Calculated properties

- hcp Ag (P63/mmc), +0.75% biaxial strain in the (0001) plane: PBE unit-cell parameter a 2.955 Å, cell length c 4.775 Å, ρ 9.919 g/cm3, average nearest-neighbor distance 2.934 Å, shortest Ag–neighbor distance in the first coordination shell 2.934 Å, longest Ag–X distance (X = first-shell neighbor) 2.955 Å; vs observed: unstrained Ag (P63/mmc): a = 2.93, c = 4.79 Å (diffraction); unstrained Ag (cubic close-packed, Fm-3m): density 10.5 g/cm³
- WHf3O8 (P1): LDA mean density of states in a window of roughly ±0.4 eV centred on EF 0.403 states/eV per atom